First-principles data

As measured, PbS0.5Se0.5 (alloy, Fm-3m) has a band gap of 0.33 eV (300 K). According to HSEsol, Pb2SSe (P-4m2) has a theoretical Eg (direct) of 1.323 eV.
At the EAM (force field) level, fcc silver (+1.5% [110] uniaxial strain) shows an E(ε) − E(0) of 1.107 meV atom⁻¹ and a uniaxial tensile stress (negative in compression) of 1.328 GPa.
According to r²SCAN, LuScSi2O7 (C2) (at 8 GPa) has a lattice constant a of 6.595 Å, a lattice parameter b of 8.436 Å, a unit-cell edge length c of 4.626 Å, a ρ_calc of 5.107 g/cm^3, a mean NN distance of 1.705 Å and a shortest Lu nearest-neighbour distance of 2.157 Å.
At the GGA-PBE level, KScCd2F8 (Cm, No. 8) shows a lattice constant a of 17.42 Å, a lattice parameter b of 4.127 Å, a unit-cell edge length c of 6.587 Å, a ρ_calc of 3.274 g/cm^3, a mean NN distance of 2.103 Å and a β (conventional cell) of 99.05 degrees.
At the MS2 level, SnWO5 (Cc) (at 2 GPa) shows a me* of 1.32 m₀.
At the WC level, MnCoPt3Ni3 (P-4m2, No. 115) (ε_biax = -2.25% in the (001) plane) shows a magnetic moment of 0.01 Bohr magnetons per atom.
According to GGA-PBE, BaGa2Al2 (Imm2, No. 44) has an E_form of -0.36 eV atom⁻¹.
At the PW91 level, beta-PdZn (P4/mmm, No. 123) (+2% uniaxial deformation along [100], cell otherwise fixed) (remark: without LO-TO splitting) shows a highest Γ-point phonon frequency of 180 cm-1.